DFT results

Crystal, Symmetry, System, experiment, Functional, Remark, Result
Ru₅CoSi₂Ge, "Amm2, No. 38", -, -, PET-OMat-S (machine-learned potential), without LO-TO splitting, maximum zone-center phonon frequency (no LO-TO splitting) 441 1/cm
NaCl-type HgS, -, -, HgS (F-43m): volume = 25.05 Å³/atom (diffraction), MACE-MPA-0 (machine-learned potential), -, volume per atom 21.9 Å³/atom
PtAl₃, "P4/mmm, No. 123", in the CuAl₃ lattice, -, DFT (PBE), doubtful, avg. Fermi velocity vF 7.976 10⁵ m/s
Rb₂SnAs₂, "Ibam, No. 72", -, volume = 36.15 Å³/atom (diffraction), PET-MAD-S 1.6 (machine-learned potential), -, volume per atom 37.0 Å³/atom
ZrHfH₄, "C2/m, No. 12", -, -, r2SCAN meta-GGA, -, total density of states (TDOS) at EF 0.170 states/eV per atom
Ba₂TiTaO₆, "P4/mmm, No. 123", under biaxial strain of +1% in the (001) plane, -, MACE-MPA-0 (machine-learned potential), -, volume per atom 14.0 Å³/atom
Lu₂MnS₄ thiospinel, -, "ε_[110] = +1.5%, uniaxial", -, DFT (PBEsol), -, maximum spin magnetic moment on a single atom 4.225 μB; ΔE vs. the undeformed cell 1.077 meV per atom; applied uniaxial stress (σ > 0 for tension) 1.076 GPa
In₃GaN₄, "P-43m, No. 215", under biaxial strain of +3.6% in the (110) plane, -, mBJ, -, theoretical smallest valence-to-conduction band gap at the same k-point 0.653 eV
BaSrNiO₃, "Imm2, No. 44", under 3 GPa pressure, -, DFT (PBE), doubtful, density of states N(E) averaged over approximately EF ± 0.2 eV 0.365 states/eV per atom
Mn₃InC, "Pm-3m, No. 221", -, -, MACE-MPA-0 (machine-learned potential), -, Hill shear modulus 81.26 GPa; E_Hill 204.5 GPa; c11 246.1 GPa; c12 88.53 GPa; c44 82.96 GPa; Poisson's ratio from the Hill-averaged bulk and shear moduli 0.258
Sn5C4Ge, R3m, at 5 GPa, -, PET-OMAD-S (machine-learned potential), -, volume per atom 17.1 Å³/atom
TiNi₃GeSi₃, "Pm, No. 6", -, -, DFT (PBEsol), -, density of states N(E) averaged over approximately EF ± 0.2 eV 0.543 states/eV per atom
Na₂TaNbO₆, "R3, No. 146", -, -, MACE-MPA-0 (machine-learned potential), -, volume per atom 12.4 Å³/atom
HfZrO₄, "I4₁/a, No. 88", -, -, SevenNet-0 (machine-learned potential), -, volume per atom 11.5 Å³/atom
Sr2SnPbO6, Fm-3m, -, -, LAK, -, harmonic mean of the directional hole effective masses 1.121 m_0
YSc₃O₆, "R3, No. 146", "ε_[0001] = +0.8%, uniaxial", -, DFT (PBE), doubtful, harmonic mean of the directional hole effective masses 1.147 m_0
Mn₅PtNi₄, "P4/mmm, No. 123", -, -, DFT (PBEsol), -, density 9.484 g/cm3; mean nearest-neighbour distance 2.506 Å; cell length a 2.831 Å; lattice parameter c 15.40 Å; mean distance d_avg of the 12 nearest atoms from the Mn site 2.628 Å
SrBiSi₂, "P4/mmm, No. 123", under 0.5 GPa pressure, -, revPBE, doubtful, avg. Fermi velocity vF 5.526 10⁵ m/s
KLuS₂, "R-3m, No. 166", -, "volume = 24.61 Å³/atom (301 K, diffraction)", DFT-LDA, -, volume per atom 22.9 Å³/atom
ZrTi₉Ge₆, "Amm2, No. 38", under 3 GPa pressure, -, DFT (PBEsol), -, density of states N(E) averaged over approximately EF ± 0.4 eV 0.699 states/eV per atom
BiS2, C2/m, -, -, PBE+D3(BJ), -, volume per atom 23.2 Å³/atom
SbB₇N₈, "Cmm2, No. 35", -, -, rev-vdW-DF2, -, heat of formation -0.63 eV/atom
ZrVSe₂Te₂, -, "2D form, biaxially strained in plane by +2.4%", -, DFT (PBEsol), -, mean nearest-neighbour distance 2.616 Å; height difference Δz between the highest and lowest atoms 3.359 Å; shortest Te–neighbor distance in the first coordination shell 2.750 Å; longest Te bond length in the first coordination shell 2.906 Å
CaCdO₂, "P4/mmm, No. 123", under biaxial strain of +3.6% in the (001) plane, -, DFT-LDA, -, lowest q = 0 optical phonon frequency ν_opt (minus sign if imaginary) 116.4 1/cm
SnGeSi₂O₈, "Pmmm, No. 47", -, -, DFT (PBEsol), without LO-TO splitting, maximum zone-center phonon frequency (no LO-TO splitting) 889 1/cm
LiCuS, "F-43m, No. 216", -, -, PBEsol+U, -, volume per atom 14.0 Å³/atom
HfNbV₂O₈, "P2, No. 3", -, -, r2SCAN meta-GGA, doubtful: it includes the strain energy of another functional's geometry, heat of formation -3.02 eV/atom
rock-salt NaH, -, "ε_[001] = -1.2%, uniaxial", -, DFT-LDA, -, ΔE vs. the undeformed cell 0.307 meV per atom; applied uniaxial stress (σ > 0 for tension) -0.654 GPa
anatase TiO₂, -, under biaxial strain of -1% in the (100) plane, "unstrained TiO2 (anatase, I41/amd): smallest direct gap = 3.5 eV", HSEsol, -, theoretical smallest valence-to-conduction band gap at the same k-point 3.951 eV
LaLuO₃, "P3m1, No. 156", -, -, DFT (PBE), doubtful: the cell is unstable against strain in DFT, c11 205.4 GPa; c12 141.2 GPa; c13 77.25 GPa; c33 141.6 GPa; c44 62.26 GPa
ZrGeO₄, "I-4m2, No. 119", -, -, r2SCAN meta-GGA, -, theoretical band-gap energy 3.62 eV
CdMnTe₂, "I-42d, No. 122", -, "CdMnTe2 (alloy, F-43m): band gap = 2.1 eV (293 K, optical absorption edge)", DFT (PBEsol), not the ground state, theoretical band-gap energy 0.42 eV